According to r2SCAN, without spin-orbit coupling, averaged at 300 K, over all directions, Zr3GeO8 (I-42m) has an average hole effective mass of 2.64 mₑ.

At the r2SCAN+U+rVV10 level, ferberite (FeWO4) (P2/c) shows a theoretical min. direct gap of 1.80 eV.

At the r2SCAN meta-GGA level, CrAl<sub>3</sub> (Pm-3m) (element: Al) shows a mean Al 2p3/2 core-level shift due to screening of 0.18 eV.

At the Boltzmann equation in r2SCAN level, Y5AuTe4 (I4/m) (remark: without scattering by electrons; metallic, and in good metals electrons carry most of the heat; the lattice part leaves out scattering by electrons, so may be too high) shows a κ<sub>L</sub>,max/κ<sub>L</sub>,min at room temperature (r2SCAN, BTE) of 1.81, a smallest principal value of the lattice thermal conductivity tensor at room temperature from the Boltzmann transport equation with r²SCAN of 6.29 W m⁻¹ K⁻¹ and a r²SCAN-calculated mean κ<sub>ph</sub> at room temperature of 8 W m⁻¹ K⁻¹.

According to Meep, on r2SCAN, CaAu<sub>6</sub>Si<sub>2</sub> (R-3m) has a wire-grid polarizer extinction ratio at 193 nm of 15.4 dB and a transmittance of the wire-grid polariser at a wavelength of 193 nm of 26 %.

At the Boltzmann equation in r2SCAN level, La<sub>3</sub>GdO (Pm-3m) (remark: without scattering by electrons or spins; metallic, and in good metals electrons carry most of the heat; the lattice part leaves out scattering by electrons, so may be too high) shows a Wiedemann–Franz estimate of the electron thermal conductivity in PBEsol at room temperature of 16.00 W m⁻¹ K⁻¹, a κ<sub>L</sub>,max/κ<sub>L</sub>,min at room temperature (r2SCAN, BTE) of 1.00, a minimum over directions of the r2SCAN lattice thermal conductivity (LTC) at room temperature of 7.17 W m⁻¹ K⁻¹ and an average κ<sub>L</sub> at room temperature (BTE, r2SCAN) of 7.17 W m⁻¹ K⁻¹.

As measured, La (P63/mmc) has a work function of 3.5 eV (photoelectric measurement). At the r2SCAN meta-GGA level, a (311) slab of fcc La shows a work function φ of 2.93 eV.

At the Meep, on r2SCAN+rVV10 level, Pd<sub>7</sub>InGa<sub>2</sub> (I4/mmm) shows a dense-line contrast of the mask of 95.8 % and a mask-induced best-focus difference between two pitches of 10.0 nm.

At the Boltzmann equation in the hybrid HSE06 level, MgZn4S5 (P3m1) shows a max-to-min anisotropy ratio of the phonon thermal conductivity at room temperature from HSE06 BTE calculations of 1.82, a κ<sub>L</sub> along the lowest-κ<sub>L</sub> direction (HSE06, 300 K) of 12.3 W m⁻¹ K⁻¹, an average phonon linewidth-to-frequency ratio at room temperature from the Boltzmann transport equation with HSE06 of 1.69 % and an average lattice thermal conductivity at room temperature from the Boltzmann transport equation (HSE06) of 19.11 W m⁻¹ K⁻¹.

At the HSE06 hybrid DFT level, TiGeO4 (I41/amd) (remark: with a line 87% as strong at 280 cm⁻¹) shows a HSE06 Raman shift of the most intense line of 145 1/cm.

At the Boltzmann equation in the hybrid HSE06 level, YSc<sub>2</sub>N<sub>3</sub> (P-3m1) shows a max-to-min anisotropy ratio of the phonon thermal conductivity at room temperature from HSE06 BTE calculations of 1.11, a lowest directional lattice thermal conductivity at room temperature from the Boltzmann transport equation with HSE06 of 15.06 W m⁻¹ K⁻¹, a mean fractional phonon linewidth ⟨Γ/ω⟩ at room temperature from HSE06 of 1.7 % and an average lattice thermal conductivity at room temperature from the Boltzmann transport equation (HSE06) of 16.20 W m⁻¹ K⁻¹.

According to r2SCANh, Sr<sub>2</sub>CaTeO<sub>6</sub> (P2<sub>1</sub>/c) has a low-frequency dielectric constant of 12.7.

According to r2SCAN+rVV10, the (001) surface of AlCl3 (C2/m) has a specific surface energy of 0.10 J/m².

At the r2SCANh level, DyAgSe<sub>2</sub> (I4<sub>1</sub>md) (remark: 4f levels left out) shows a theoretical band gap of 1.55 eV.

According to r2SCAN+U, ScV<sub>2</sub>O<sub>6</sub> (Cm) has a magnetization M of 0.00 Bohr magnetons per atom.

At the r2SCAN meta-GGA level, Zr<sub>6</sub>MnZn<sub>5</sub> (P4/mmm) (wavelength: 555, thickness: 200) shows a smallest eigenvalue of the plasma frequency tensor of 0.78 eV, an E<sub>p</sub>,mid/E<sub>p</sub>,max of the three principal plasma energies of 1, a 555 nm reflectivity of 53 %, a −ε<sub>1</sub>/ε<sub>2</sub> at 555 nm of 0.00, a L* value of 78.1 and an a* of 0.00.